Simulation summary

cubic zinc telluride; PBE0; static dielectric constant κ: 10; vs measured: static permittivity = 10.1 (300 K)
C40 VSi2 (P6422); revTPSS; longitudinal sound velocity: 9.23 km s⁻¹; transverse sound velocity: 5.79 km s⁻¹; θ$_{Debye}$: 819 K; vs measured: longitudinal speed of sound = 8.76 km/s (by ultrasonic measurement), transverse speed of sound = 5.535 km/s (ultrasonic), Debye temperature = 665 K (calorimetric, low-temperature specific heat)
B19 TiPt (Pmma); AM05; net magnetization: 0.0 μB per atom
CaZnOS (calcium zinc oxysulfide) (P6$_3$mc); r²SCAN; cohesion energy: 4.42 eV per atom
Nd$_{10}$OSe$_{14}$ (I4$_1$/acd); LAK; ΔH$_f$: -2.2 eV per atom
CuAu-I-type platinum manganese; BEEF-vdW; cell length a: 2.852 Å; c lattice constant: 3.716 Å; vs measured: a = 2.83, c = 3.66 Å (diffraction)
rock-salt BaTe (Fm-3m); HSEsol; cell length a: 6.966 Å; vs measured: a = 6.99 Å (rock-salt, 298 K)
KAg11V4O16 (Pbca); r2SCAN+rVV10; calculated E$_g$ (direct): 1.04 eV
PbVO$_2$(SeO$_3$)F (Pbca); LAK; cell length a: 8.214 Å; b lattice parameter: 13.086 Å; c lattice constant: 9.942 Å; vs measured: a = 8.147, b = 13.026, c = 9.812 Å (293 K, diffraction, on the paper's own axes)
titanium tin carbide MAX phase (P6$_3$/mmc); HSE; volume: 15 A^3/atom
hexagonal Ce$_3$Al; MS2; volume: 26 A^3/atom; vs measured: volume = 29.27 Å³/atom (diffraction)
rock-salt sodium fluoride; HSE; shear modulus of a randomly oriented polycrystal: 32.6 GPa; Young's modulus of a randomly oriented polycrystal: 80.2 GPa; Poisson's ratio (polycrystalline average): 0.230; c$_{11}$: 102 GPa; c$_{12}$: 23.5 GPa; c$_{13}$: 23.5 GPa; vs measured: shear modulus = 30.7 GPa, Young's modulus = 76 GPa, Poisson's ratio = 0.24, C11 = 96.3 GPa (single crystal, 300 K), C12 = 24.2 GPa (cubic, single crystal, 298 K)
tetragonal zirconium trialuminide; PBE+D3; volume: 17 A^3/atom; vs measured: volume = 17.26 Å³/atom (diffraction)
CsOH (caesium hydroxide) (Cmc2$_1$); SCAN; volume: 18 A^3/atom
ZnWO$_4$ (zinc tungsten oxide) (P2/c); SCAN; calculated band gap E$_g$: 3.3 eV
cubic double perovskite barium magnesium tungstate; PBE0; calculated E$_g$ (direct): 5.23 eV